First-principles data

* LaPtAs (Cmcm): MS0 cell volume per atom 22 Å3/atom
* Rb2LiAlF6 (P-3m1): AM05 cell volume per atom 15 Å3/atom
* Ca3MoO6 (R-3): r2SCAN+rVV10 cell volume per atom 14 Å3/atom
* cesium lanthanum lutetium sulfide Cs2LaLuS4 (P-3m1): r2SCAN+D3(BJ)-ATM cell volume per atom 30 Å3/atom
* Mg4Pt3AuGa2 (C2), +1% biaxial strain in the (001) plane: HSE06 cell volume per atom 18 Å3/atom
* Cd5 S2 Se3 (I-4m2): PET-OMat-S (machine-learned potential) cell volume per atom 28 Å3/atom
* intermetallic Au2Zn (C2/m): PET-MAD-S 1.6 (machine-learned potential) cell volume per atom 16 Å3/atom
* LiYNiSi (F-43m): AM05 cell volume per atom 15 Å3/atom
* Ag1 B1 Se2 (Cc), pressurized to 8 GPa: PET-MAD-S 1.6 (machine-learned potential) (remark: doubtful) cell volume per atom 17 Å3/atom
* magnesium lanthanum vanadium oxide MgLa2VO6 (R-3): r2SCAN cell volume per atom 12 Å3/atom
* intermetallic TiCu2Al (Fm-3m), (001) plane strained biaxially by +1.6%: PBEsol cell volume per atom 13 Å3/atom; vs expt.: unstrained TiCu2Al (Fm-3m): volume = 13.66 Å³/atom (diffraction)
* hafnium tin selenide HfSn2Se6 (C2/m): optB88-vdW cell volume per atom 27 Å3/atom